Computed values

Within DFT-PBEsol, ScMo5 (C2/m) is found to have an atomic volume of 16 Å³/atom.

In experiments on MoO3 (orthorhombic layered, Pnma), the band gap is 3.0 eV. Within DD-r²SCANH, orthorhombic molybdenum trioxide (Pnna) is found to have a calculated largest eigenvalue gap in the neighborhood of the Fermi level of 3.228 eV and a calculated E_gap (HOMO-LUMO) of 3.228 eV.

The neutral Zr vacancy (8-fold site) in hexagonal Zr5Pb3Te (zirconium lead telluride) (P6_3/mcm) (calculated in a cell of 36 atoms) was studied in DFT (r2SCAN), where its average outward displacement of the defect's nearest neighbors equals -0.084 Å and its maximum host-atom displacement Δr_max equals 0.111 Å.

Within DFT (LDA), the (11-20) surface of LaAgPb (P63mc) (9.7 Å film) is found to have a vacuum work function of 3.7 eV.

orthorhombic Ca2SnSe4 (calcium tin selenide) (Pbam) was studied in DFT-PBEsol, where its bulk modulus B equals 50 GPa.

orthorhombic CsRbTe3 (cesium rubidium telluride) (Cmc2_1) was studied in HSE12, where its calculated band gap Eg equals 1.5 eV.

Within PET-OMat-S (machine-learned potential), neutral antisite Sb on the Ni sublattice (5-fold site) in tetragonal Sr2PtNi3Sb4 (strontium platinum nickel antimonide) (P-4m2) (supercell size: 30 atoms, reference: pure elements) is found to have a formation energy of 1.8 eV.

Within DFT (r2SCAN), the neutral Pd vacancy in rhombohedral intermetallic YRh2PdGa4 (R-3m) (supercell size: 32 atoms, reference: pure elements) is found to have a formation energy of 1.0 eV.

In experiments on GeO2 (P3121), the formation enthalpy is -557.82 kJ/mol (hexagonal, 298 K). α-quartz GeO2 (P3121) was studied in OFR2, where its ΔHf equals -1.6 eV atom⁻¹.

Within HSE06+D3(BJ), Si substituting for In (site 3 of 3) in In3GaSe4 (P-1) (1 in 12) is found to have a calculated largest eigenvalue gap in the neighborhood of the Fermi level of 0.679 eV and a calculated E_gap (HOMO-LUMO) of 0.000 eV.

Within hybrid DFT (HSE06), the neutral Pt vacancy in rhombohedral Pt6Ga8Si (platinum gallium silicide) (R-3) (calculated in a cell of 30 atoms) is found to have a density of states within about 0.4 eV of the Fermi energy of 0.218 states/eV per atom.

tetragonal intermetallic CaMgGa2Al (100) (I-4m2) (6.4 Å slab) was studied in r²SCAN+rVV10, where its surface energy equals 1.2 J/m².

Within AM05, a N-on-O substitution in tetragonal yttrium oxychloride (sublattice concentration 1/8) is found to have a total magnetic moment per cell of 0.998 μB and a maximum site-projected spin moment of 0.488 μB.

A neutral Rh-on-P antisite (next to 3 Hf and 6 Rh) in HfRhP (P31m) (27-atom cell, from the pure elements) was studied in DFT-PBEsol, where its formation energy equals 2.2 eV.

Within TM, CuNiAl12 (R-3) is found to have a density of states within about 0.4 eV of the Fermi energy of 0.397 states/eV per atom and an excess enthalpy over a mechanical mixture of R-3 NiAl6 and R-3 CuAl6 of -0.213 meV/atom.

The (010) surface of Sr2LuBiO6 (P21/c) (5.9 Å film) was studied in hybrid DFT (HSE06), where its surface energy equals 1.1 J/m².

orthorhombic intermetallic SrNi2Zn3 (Cmcm) was studied in vdW-DF2, where its density of states within about 0.4 eV of the Fermi energy equals 0.516 states/eV per atom.

A Mn-on-vanadium substitution in trigonal NbVP (niobium vanadium phosphide) (P31m) (sublattice concentration 1/9) was studied in AM05, where its density of states within about 0.4 eV of the Fermi energy equals 0.611 states/eV per atom.

A Co-on-Ni substitution (next to 4 Mo and 8 Pt) in monoclinic intermetallic MoPt4Ni3 (C2/m) (sublattice concentration 1/12) was studied in r²SCAN+rVV10 (remark: doubtful: it includes the strain energy of another functional's geometry), where its substitution energy equals -0.1 eV.

tetragonal Ga2GeTe (110) (I-42d) (8.4 Å slab) was studied in DFT (LDA), where its EA equals 4.3 eV.

tetragonal Hf4N5 (hafnium nitride) (I4/m) was studied in DFT (LDA), where its density of states within about 0.4 eV of the Fermi energy equals 0.181 states/eV per atom.

Within vdW-DF2, a (100) slab of monoclinic Ti2RhSi2 (titanium rhodium silicide) (C2/m) (8.6 Å slab) is found to have a density of states within about 0.2 eV of the Fermi energy of 0.934 states/eV per atom.

Within MACE-MPA-0 (machine-learned potential), tetragonal SnNi6TeSe (I4mm) is found to have a G_Hill of 43.67 GPa, an E_VRH of 115.8 GPa, a c11 of 167.9 GPa, a c12 of 82.81 GPa, a c13 of 86.90 GPa and a c33 of 148.0 GPa.

A (10-10) film of CsVMo2O8 (about 15 Å thick, with W for the outermost Mo) was studied in DFT (r2SCAN), where its VBM depth below vacuum equals 4.5 eV.

Within hybrid DFT (HSE06), the (100) surface of NiBiO4 (I41md) (10.0 Å film) is found to have a VBM depth below vacuum of 7.7 eV.

Zn substituting for Pd (next to 12 Cu) in Pd3Cu7 (P-1) (1 in 9) was studied in r²SCAN+rVV10, where its density of states within about 0.4 eV of the Fermi energy equals 0.310 states/eV per atom.

Within hybrid DFT (HSE06), tetragonal intermetallic Cu3Sn (100) (I4/mmm) (3.8 Å slab) (remark: doubtful: it includes the strain energy of another functional's geometry) is found to have a surface energy of 1.0 J/m².

The (11-20) surface of Nb2GaC (R-3m) (6.2 Å film) was studied in DFT-PBEsol, where its density of states within about 0.2 eV of the Fermi energy equals 0.647 states/eV per atom.

Within DFT (r2SCAN), the (100) surface of Ta10W (C2/m) (5.8 Å film) is found to have an average nearest-neighbor distance of 2.685 Å, a film thickness t from the outermost nuclear positions of 5.024 Å and a minimum atomic pair distance r_min of 2.605 Å.

Within r²SCAN+rVV10, Sb substituting for V in MoVTe4 (P-3m1) (1 in 6) (remark: doubtful) is found to have a unit-cell parameter c of 28.14 Å.

Within DFT (LDA), a (11-20) film of ScInAl (about 14 Å thick) is found to have a vacuum work function of 4.4 eV.

Within DFT-PBEsol, hexagonal intermetallic CaMg6Zn6 (P6/mmm) (remark: without LO-TO splitting) is found to have a highest phonon wavenumber at q = 0 (without LO–TO splitting) of 272 1/cm.